Calculations on La$_{3}$MoC$_{3}$ (P6$_{3}$/m) with r2SCAN meta-GGA yield a volume of 22 Å³/atom.
Experiment gives Pt2Ga3 (P-3m1) a volume of 15.95 Å³/atom (diffraction). Calculations on Pt2Ga3 (P63/mmc) with DFT (PBEsol) yield a volume of 17 Å³/atom.
With r²SCAN+U, we obtain for Mg$_{7}$NiO$_{8}$ (P4/mmm) a volume of 9 Å³/atom.
With r²SCAN+U, we obtain for Al$_{2}$VO$_{4}$ (Imma) a volume of 10 Å³/atom.
When NiWO4 (P2/c) is measured, the volume is 10.65 Å³/atom (diffraction). With r²SCAN+U, we obtain for NiWO$_{4}$ (P$\bar{1}$) a volume of 12 Å³/atom.
Calculations on LiIrSe₂ (P3̄m1) with r²SCAN+rVV10 yield a volume of 18 Å³/atom.
Calculations on Ca$_{11}$Bi$_{2}$O$_{11}$ (I4/mmm) with rev-vdW-DF2 yield a volume of 15 Å³/atom.
Calculations on Y$_{2}$Ge$_{3}$ (Immm) with r2SCAN meta-GGA yield a volume of 22 Å³/atom.
With r²SCANh, we obtain for Li$_{3}$Ta$_{3}$OSeSF$_{12}$ (P4/n) a volume of 16 Å³/atom.
When BaCl2 (Fm-3m) is measured, the volume is 32.95 Å³/atom (diffraction). With r²SCAN+rVV10, we obtain for cubic BaCl$_{2}$ (Fm$\bar{3}$m) a volume of 32 Å³/atom.
With r2SCAN meta-GGA, we obtain for Tb$_{5}$Ge$_{3}$C (P6$_{3}$/mcm) a volume of 23 Å³/atom.
With r2SCAN meta-GGA, we obtain for Be$_{2}$NiSiSe$_{4}$ (I$\bar{4}$) a volume of 18 Å³/atom.
With r2SCAN meta-GGA, we obtain for BiRu$_{2}$O$_{7}$ (I2$_{1}$2$_{1}$2$_{1}$) a volume of 13 Å³/atom.
Calculations on BeAl2Ta2O9 (Cc) with r2SCAN meta-GGA yield a volume of 10 Å³/atom.
Calculations on TlAuS (C2/m) with r2SCAN meta-GGA yield a volume of 28 Å³/atom.
With r2SCAN meta-GGA, we obtain for chalcopyrite MgSiN2 (I-42d) a volume of 11 Å³/atom.
As measured, CuScO2 (R-3m) has a volume of 12.75 Å³/atom (diffraction). With HSE06 hybrid DFT, we obtain for rhombohedral CuScO$_{2}$ a volume of 13 Å³/atom.
Calculations on NbAl$_{5}$ (P6$_{3}$22) with r2SCAN meta-GGA yield a volume of 16 Å³/atom.
Calculations on BeP$_{2}$ (C2/c) with r2SCAN meta-GGA yield a volume of 16 Å³/atom.
With r2SCAN meta-GGA, we obtain for ZrHgTl$_{6}$ (P4mm) a volume of 27 Å³/atom.
Calculations on La$_{3}$BiO$_{7}$ (Cmcm) with r2SCAN meta-GGA yield a volume of 16 Å³/atom.
Calculations on Te$_{3}$O$_{7}$ (C2/c) with HSE06+D3 yield a volume of 13 Å³/atom.
With r2SCAN meta-GGA, we obtain for LiCuTe (F$\bar{4}$3m) a volume of 19 Å³/atom.
With r2SCAN meta-GGA, we obtain for LiCa$_{3}$Y$_{4}$Ir$_{16}$ (P$\bar{4}$3m) a volume of 18 Å³/atom.